DFT results

Ti2CSi [Pmc21] by vdW-DF3-opt2 -> volume 11.8 Å³ per atom
NiZnAs [P4/nmm] by r²SCAN -> volume 14.3 Å³ per atom
Ca6HfO8 [Fm-3m] by LDA -> volume 13.8 Å³ per atom
ordered CdS0.25Te0.25Se0.5 [Pc] by HISS -> volume 29.0 Å³ per atom
CaAg2 [Imma], biaxial ε_∥ = +3%, (010) plane by optB86b-vdW -> volume 23.4 Å³ per atom [lab value: unstrained CaAg2 (Imma): volume = 23.05 Å³/atom (diffraction)]
ScInS3 [P21/m], uniaxial [010] strain of +0.75% by rVV10 -> volume 25.2 Å³ per atom
GeSiC2 [P-6m2], at 1.5 GPa by PET-OMAD-S+D3(BJ) (machine-learned potential) -> volume 13.4 Å³ per atom
Ag2CoAl3 [P4/mmm] by MS0 -> volume 14.4 Å³ per atom
LaIrSb [I41md] by PBEsol -> volume 24.5 Å³ per atom
Ruddlesden-Popper strontium orthotitanate [I4/mmm] by PET-OMat-S (machine-learned potential) -> volume 13.9 Å³ per atom [lab value: volume = 13.58 Å³/atom (diffraction)]
BaSrPdGa [R3m], pressurized to 4 GPa by r²SCAN -> volume 31.2 Å³ per atom
gallium antimonide, pressurized to 3 GPa by LDA -> volume 26.3 Å³ per atom